Computed values

According to CAM-B3LYP, Rb2TlAs in Amm2 (on the lattice of Cs2TlAs) has a calculated direct band gap of 2.672 eV.
According to DFT-PBEsol, zircon-type O$_{4}$VY (-2% equibiaxial strain in (100)) has a calculated direct band gap of 2.957 eV. Experiment gives unstrained O4VY (I41/amd) a band gap of 3.78 eV (optical absorption).
At the HSE06+D3(BJ) level, C28H14F2N4 in P-1 shows a calculated direct band gap of 0.453 eV.
According to TM, AgLaO$_{8}$SSe in P3m1 has a calculated direct band gap of 3.092 eV.
According to HSE06+D3, CH$_{4}$N$_{2}$Te in P2$_{1}$/c has a calculated direct band gap of 4.258 eV.
According to HSE06+D3, Br$_{4}$Cl$_{2}$LaLu in C2 has a calculated direct band gap of 5.449 eV.
At the DFT (LDA) level, CuScSeTe in R3m (remark: doubtful: the gap is so narrow that the bands may be crossed or inverted) shows a calculated direct band gap of 0.898 eV.
According to DFT-HSE06, CaO$_{6}$V$_{2}$ in P-31m (lattice parameters set to SrV$_{2}$O$_{6}$ values) has a calculated direct band gap of 3.196 eV.
At the DFT-HSE06 level, MoO$_{12}$W$_{3}$ in I4mm (ε_[100] = -2.4%, uniaxial) shows a calculated direct band gap of 1.480 eV, a median energy of optical excitations of 6.761 eV, a ΔE vs. the undeformed cell of 13.18 meV/atom and a uniaxial stress σ (positive in tension) of -12.24 GPa.
At the HSE06+D3 level, Zr2Sn3S2Se8 in P3m1 shows a calculated direct band gap of 1.567 eV.
At the GW (G₀W₀@PBE) level, wurtzite BeO in P6$_{3}$mc shows a calculated direct band gap of 10.38 eV. In experiments on it, the band gap is 10.59 eV (wurtzite).
At the DFT-HSE06 level, ilmenite-type O$_{3}$TiZn (ε_[0001] = -1%, uniaxial) shows a calculated direct band gap of 4.871 eV, a hole effective mass (harmonic mean over directions) of 1.355 m0, a ΔE vs. the undeformed cell of 0.774 meV/atom and a uniaxial stress σ (positive in tension) of -2.308 GPa. As measured, unstrained O3TiZn (R-3) has a band gap of 3.1 eV.
At the DFT-PBEsol level, Cs$_{2}$F$_{5}$KOSn in I4mm (ε_[110] = -2.4%, uniaxial) shows a calculated direct band gap of 2.996 eV.
At the DFT-HSE06 level, La$_{2}$O$_{7}$Si$_{2}$ in P2$_{1}$ shows a calculated direct band gap of 5.160 eV.
According to M06-SX, C$_{16}$H$_{10}$HgN$_{4}$O$_{2}$ in P-1 (at p = 4 GPa) has a calculated direct band gap of 2.548 eV.
According to DD-r2SCANH, LiZrRhGe in F-43m has a calculated direct band gap of 2.458 eV.